First-principles data

Task: estimate the r2SCAN+rVV10 result for betaII-VLi₃O₄.
Answer: bulk modulus 72 GPa

Experimentally, GaCuO2 (R-3m) has a bulk modulus of 202 GPa (delafossite, powder).
Q: What does r2SCAN+U+rVV10 give for delafossite GaCuO₂ in R3̄m?
A: The bulk modulus is 176 GPa.

Experiment gives PbO (massicot (β-PbO), Pbcm) a bulk modulus of 23 GPa (298 K, isothermal).
Q: What does r2SCAN give for cubic PbO in P2₁3?
A: The bulk modulus is 32 GPa.

Task: estimate the r2SCAN result for rhombohedral Hf₂ScN in R3m.
Answer: bulk modulus 136 GPa

Task: estimate the r2SCAN result for monoclinic Al₃Ga₅PdO₁₄ in Cm.
Answer: bulk modulus 176 GPa

Task: estimate the r2SCAN+rVV10 result for orthorhombic AlBeCsTe₂Se in C222₁.
Answer: bulk modulus 16 GPa

Task: estimate the r2SCAN result for LiBS2 in I-42d.
Answer: bulk modulus 74 GPa

Task: estimate the r2SCAN result for orthorhombic Cs₂S₂ in Immm.
Answer: bulk modulus 13 GPa

Task: estimate the PBEsol result for orthorhombic Mo₂Ti₂N₃ in Cmmm.
Answer: bulk modulus 306 GPa

Q: What does r2SCAN give for monoclinic InSc₂Au₂AgO₆ in C2/m?
A: The bulk modulus is 141 GPa.

Task: estimate the r2SCAN result for Si2ON2 in Cmc21.
Answer: bulk modulus 136 GPa

Experimentally, MnO2 (P42/mnm) has a bulk modulus of 260 GPa (pyrolusite, isothermal).
Task: estimate the r2SCAN+U result for β-MnO₂ in P4₂/mnm.
Answer: bulk modulus 250 GPa

Q: What does r2SCAN give for rhombohedral Al₄Ni₁₄Co₂₆PrLiB₁₂ in R3m?
A: The bulk modulus is 211 GPa.

Q: What does r2SCAN give for triclinic Ti₆Y₄Rb₃CsO₂₀ in P1?
A: The bulk modulus is 70 GPa.

Q: What does r2SCAN give for hexagonal Al₂Au₆Mn in P6̄2m?
A: The bulk modulus is 141 GPa.

Task: estimate the r2SCAN+U result for monoclinic NiMg₃LiO₅ in Cm.
Answer: bulk modulus 156 GPa

Q: What does r2SCAN give for hexagonal Ti₄C₃Te in P6₃/mmc?
A: The bulk modulus is 189 GPa.

Task: estimate the r2SCAN+rVV10 result for antiperovskite SnCa₃O in Pm3̄m.
Answer: bulk modulus 62 GPa

Task: estimate the r2SCAN result for monoclinic Au₇NiCa₄ in Pm.
Answer: bulk modulus 76 GPa

Task: estimate the r2SCAN+rVV10 result for AgHg2InS4 in Cm.
Answer: bulk modulus 56 GPa

Q: What does r2SCAN give for Cs3PbLa4Ta5O21 in P1?
A: The bulk modulus is 39 GPa.

Q: What does r2SCAN give for johachidolite AlCaB₃O₇?
A: The bulk modulus is 198 GPa.

Q: What does r2SCAN+U give for Fe8TiO14 in R3?
A: The bulk modulus is 204 GPa.

Q: What does r2SCAN give for tetragonal AlTi₅GeSi₈ in I4₁/a?
A: The bulk modulus is 134 GPa.

Q: What does r2SCAN give for HfTaB2C in R-3m?
A: The bulk modulus is 290 GPa.

Q: What does r2SCAN give for tetragonal Ru₂Sr₂NaSi₂ in I4/mmm?
A: The bulk modulus is 33 GPa.

Task: estimate the r2SCAN result for Sc2CoRu in Fm-3m.
Answer: bulk modulus 115 GPa

As measured, Ga3NaTe5 (filled beta-Mn type, Ga3NaTe5 type, R32) has a bulk modulus of 20.4 GPa (ceramic, 298 K, ultrasonic).
Q: What does r2SCAN+rVV10 give for cubic Ga₃NaTe₅ in P2₁3?
A: The bulk modulus is 33 GPa.

Task: estimate the r2SCAN+rVV10 result for tetragonal Bi₂SnMg in I4̄2d.
Answer: bulk modulus 36 GPa

Task: estimate the r2SCAN result for Fe4Co3Si in R-3m.
Answer: bulk modulus 199 GPa

Q: What does r2SCAN give for tetragonal Rh₂HoP₂ in I4/mmm?
A: The bulk modulus is 184 GPa.

Task: estimate the r2SCAN+U result for triclinic V₂CuO₅ in P1̄.
Answer: bulk modulus 105 GPa